| compound | symmetry | system | method | remark | result | measured |
|---|---|---|---|---|---|---|
| In₅AlAs₆ | Cm | - | HSEsol | - | calculated widest gap near the Fermi level 0.589 eV; calculated gap between filled and empty levels 0.589 eV | - |
| orthorhombic iron tetraboride | - | (010) face, 7.9 Å film | r²SCAN+rVV10 | - | net magnetic moment 0.1 μB per atom | - |
| PbGeCTe | P3m1 | - | rev-vdW-DF2 | - | volume 22 Å³ per atom | - |
| Sr₂TiSnO₆ | Fm3̄m | - | DFT (PBE) | - | formation energy -2.7 eV per atom | - |
| TiSnSe₄ | - | two-dimensional structure | DFT (PBE) | - | formation energy -0.7 eV per atom | - |
| RuOCl₂ | Immm | - | PBE+D3(BJ) | - | calculated band gap 0.0 eV | - |
| ordered BiSbSe₀.₅TeS₁.₅ | - | silicon incorporated on the antimony sublattice (Si_Sb) (3-fold site) in a sheet, 12.5% Si | PBEsol+D3 | - | work function 4.8 eV | - |
| Li₃Cl₂I | I4/mmm | (110) face, 13.7 Å film | HSEsol | - | electron affinity 1.3 eV | - |
| In₂NP | R3m | (112̄0) face, 7.6 Å film | DFT (PBEsol) | - | ionization potential 5.2 eV | - |
| D019 Ti3Ga | P63/mmc | neutral Ga vacancy, 24-atom cell, Ti-rich | DFT (PBEsol) | doubtful | formation energy 2.7 eV | - |
| alpha-stannous selenide | Pnma | two-dimensional structure, 4 layers | DFT (PBEsol) | - | ionization potential 4.5 eV | SnSe (orthorhombic (GeS-type, Pnma)): ionisation energy 4.92 eV ((100) face, XPS secondary cut-off) |
| alpha-germanium(II) sulfide | - | two-dimensional structure, 3 layers | DFT (PBE) | - | ionization potential 4.9 eV | GeS (orthorhombic (GeS-type, Pnma)): ionisation energy 5.7 eV (photoemission) |
| In₃Ga₂AlP₆ | P3m1 | neutral vacancy on the phosphorus sublattice (V_P) (site 5 of 6), 36-atom cell | DFT (r2SCAN) | - | largest spin moment on one atom 0.122 μB | - |
| rock-salt MgS | Fm-3m | As substituting for S, 3.7% As | hybrid DFT (HSE06) | - | net spin moment of the cell 1 μB; largest spin moment on one atom 0.309 μB | - |
| Hf9Si9C16P2 | Cm | close pair | DFT (LDA) | doubtful: it includes the strain energy of another functional's geometry | interaction energy of the pair (negative for attraction) 2.552 eV | - |
| ordered Sc₀.₅In₀.₅N | P4/mmm | (110) face, 4.5 Å film | DFT (PBE) | - | ionization potential 3.8 eV | - |